Benchmark for Cu3Mn2F12·12H2O (P-1)

Volume: calculated: r2SCAN+U 8.53 Å³/atom | measured: 8.80 Å³/atom (diffraction)